Calculations on La$_{3}$YBi$_{4}$ (space group Cmmm) with vdW-DF2 yield an E$_{f}$ of -1.04 eV atom⁻¹.
Calculations on IrRh$_{3}$P$_{4}$S$_{4}$ (space group R3) with PBEsol+DMFT yield a largest persistent d-electron local moment in the paramagnet of 0.000 μ_B and a maximum short-time (τ = 0) d-shell moment of 1.172 μ_B.
With DFT (LDA), we obtain for Zr$_{2}$Se (space group P4/nmm) a D(E) averaged from about 0.2 eV below to about 0.2 eV above E$_{F}$ of 0.684 states/eV per atom.
With r2SCAN+D3(BJ), we obtain for CsNaCdO$_{2}$ (space group C2/m) an average volume per atom of 19.1 Å^3/atom.
Calculations on GaB$_{3}$Sb$_{2}$As$_{2}$ (space group Cm) with DFT-PBEsol (remark: without LO-TO splitting) yield a highest optical phonon frequency at Γ of 628 cm^-1.
With LDA (VWN), we obtain for Au2Al (space group Cmc21) a D(E) averaged from about 0.2 eV below to about 0.2 eV above E$_{F}$ of 0.275 states/eV per atom.
With DFT-HSE06, we obtain for SrCa2F6 (space group P-31m) (+0.8% biaxial strain in the (0001) plane) an a-axis length of 5.998 Å, a c of 4.941 Å, a density ρ of 3.039 g/cc, an avg. NN distance r$_{NN}$ of 2.289 Å, a shortest F–neighbor distance in the first coordination shell of 2.268 Å and a maximum distance from F to its first-shell neighbors of 2.460 Å.
With PET-OMAD-S (machine-learned potential), we obtain for HfZrAl2 (space group Amm2) an E$_{f}$ of -0.43 eV atom⁻¹.
With r2SCAN+D3(BJ), we obtain for ordered Hf$_{3}$Te$_{1.5}$Se$_{0.5}$ (space group Amm2) an E$_{f}$ of -0.80 eV atom⁻¹.
With DFT-PBEsol, we obtain for Zn$_{3}$Al$_{5}$ (space group Cmmm) a D(E) averaged from about 0.2 eV below to about 0.2 eV above E$_{F}$ of 0.336 states/eV per atom.
Calculations on PdGe (space group P213) with vdW-DF3-opt2 yield an average volume per atom of 15.9 Å^3/atom. When PdGe (Pnma) is measured, the volume is 15.75 Å³/atom (diffraction).
Calculations on TiFeCoSi (space group F-43m) (+1.5% biaxial (001) strain at constant perpendicular cell length) with DFT-r2SCAN yield a magnetic moment of 0.25 μ_B/atom. In experiments on unstrained TiFeCoSi (F-43m), the saturation moment per atom is 0.3108 μB (magnetometry).
With AK13, we obtain for wurtzite AlSb (under biaxial strain of +1.5% in the (0001) plane) a calculated minimum direct energy gap of 1.690 eV. When AlSb (F-43m) is measured, the smallest direct gap is 2.22 eV (single crystal, 300 K, p-type, electroreflectance).
Calculations on MgScCu4 (space group F-43m) with DFT-HSE06 yield a D(E) averaged from about 0.4 eV below to about 0.4 eV above E$_{F}$ of 0.397 states/eV per atom.
With PET-OMAD-S (machine-learned potential), we obtain for ordered Cd$_{0.5}$Hg$_{0.5}$Se (space group P3m1) (4/4 SL) an average volume per atom of 28.5 Å^3/atom.
With WC, we obtain for BaMg$_{2}$As$_{2}$ (space group C2/m) an average volume per atom of 26.8 Å^3/atom.
With optPBE-vdW, we obtain for MnAl (space group Pm-3m) (-0.8% biaxial strain in the (110) plane) a lowest ω$_{opt}$(Γ) (< 0 if imaginary) of 323.2 cm^-1.
Calculations on MgCrO4 (space group P21/c) (on the lattice of MgMoO4) with DFT-r2SCAN yield a lowest ω$_{opt}$(Γ) (< 0 if imaginary) of 43.00 cm^-1.
With r2SCAN+D3(BJ)-ATM, we obtain for In3Ga2As4Sb (space group R3m) (+1% biaxial strain in the (0001) plane) a calculated band-gap energy of 0.00 eV.
Calculations on ordered ZnSn$_{0.5}$Ge$_{0.5}$N$_{2}$ (space group I-4) (uniaxial strain ε = +0.5% along [001]) with PBEsol0+SOC yield a calculated minimum direct energy gap of 2.612 eV.
With revTPSS, we obtain for HfSn2Se6 (space group R-3) (remark: doubtful: it includes the strain energy of another functional's geometry) an E$_{f}$ of -0.67 eV atom⁻¹.
With MACE-MPA-0 (machine-learned potential), we obtain for ordered Mg$_{0.4}$Cd$_{0.4}$Hg$_{0.2}$Te (space group Imm2) a lowest ω$_{opt}$(Γ) (< 0 if imaginary) of 24.90 cm^-1.
Calculations on Y$_{2}$CuGe (space group Amm2) with DFT (LDA) yield a D(E) averaged from about 0.2 eV below to about 0.2 eV above E$_{F}$ of 0.873 states/eV per atom and a mean carrier speed at the Fermi energy of 2.253 10⁵ m/s.
Calculations on BaFe$_{2}$O$_{6}$ (space group P-31m) with WC (remark: not the ground state; doubtful: it includes the strain energy of another functional's geometry) yield an E$_{f}$ of -1.56 eV atom⁻¹.